Computed values

We ran SCAN on tetragonal ordered Sc0.5Al0.5N (P4/mmm) (-2.4% biaxial strain in the (001) plane) and found that its volume is 9.7 Å3/atom.

When rocksalt indium(III) arsenide (-2% biaxial strain in the (001) plane) is calculated with r²SCAN, the volume is 22.2 Å3/atom. In the lab, unstrained InAs (F-43m) shows a volume of 27.79 Å³/atom (diffraction).

When wurtzite InP (P63mc) is calculated with HSE, the volume is 25.7 Å3/atom. As measured, InP (F-43m) has a volume of 25.03 Å³/atom (diffraction).

We ran HSE on trigonal Cd2Ag2Ba3As4 (P-3m1) and found that its frequency of the lowest Γ-point optical mode (negative values denote imaginary frequencies) is 36.06 cm-1.

When wolframite-type gallium orthotantalate (-2.4% biaxial strain in the (001) plane) is calculated with HSE, the calculated energy band gap is 5.18 eV. Measurements on unstrained GaTaO4 (P2/c) find a band gap of 4.61 eV (powder, diffuse reflectance).

We ran GGA-PBEsol on LaCu3 (R-3m) and found that its bulk resistivity × MFP, directional mean is 11.91 10⁻¹⁶ Ω m², its basal-plane ρλ is 9.793 10⁻¹⁶ Ω m², its ρ × λ parallel to the c axis is 20.98 10⁻¹⁶ Ω m², its Voigt-Reuss-Hill Poisson ratio ν_VRH is 0.342, its longitudinal wave velocity of the polycrystalline aggregate is 4.085 km/s and its transverse elastic wave velocity in the polycrystal is 2.000 km/s.

We ran GGA-PBEsol on MgZnSi2Sb3P (P1) and found that its CBM effective mass is 0.16 m0.

When tetragonal AuLaO (P4/nmm) is calculated with vdW-DF, the G_Hill is 20.60 GPa, the Hill Young's modulus E_H is 55.60 GPa, the second-order elastic constant C11 is 100.9 GPa, the second-order elastic constant C12 is 41.98 GPa and the second-order elastic constant C13 is 44.86 GPa.